CdV2O6 in Amm2 / GGA-PBEsol / V/N 17.0 Å3/atom; vs experiment: CdV2O6 (C2/m): volume = 12.01 Å³/atom (diffraction)
ZnPbAs2 in I-42d / PET-OMat-S (machine-learned potential) / E_form -0.03 eV/atom